With r2SCAN, we obtain for Sr2Au3Ga4Si2 (Cmmm, orthorhombic) an atomic volume of 21.0 Å³ per atom.
Calculations on K2SiO3 (P21/c) with r2SCAN yield an atomic volume of 16.7 Å³ per atom. Experimentally, it has a volume of 16.80 Å³/atom (diffraction).
Calculations on Ti6CP2 (C2/m) with r2SCAN yield an atomic volume of 14.1 Å³ per atom.
With r2SCAN, we obtain for Ba3InHf2O9 (P-3m1, trigonal) an atomic volume of 14.9 Å³ per atom.
Calculations on Sm2AlGe3 (Pnma, orthorhombic) with r2SCAN yield an atomic volume of 22.0 Å³ per atom.
With r²SCAN+rVV10, we obtain for LiInTeSe (I212121, orthorhombic) an atomic volume of 29.1 Å³ per atom.
Calculations on Sc5MgAs6 (C2/m, monoclinic) with r2SCAN yield an atomic volume of 20.6 Å³ per atom.
Calculations on Ca3Pd6PtB2 (R-3m, rhombohedral) with r2SCAN yield an atomic volume of 16.5 Å³ per atom.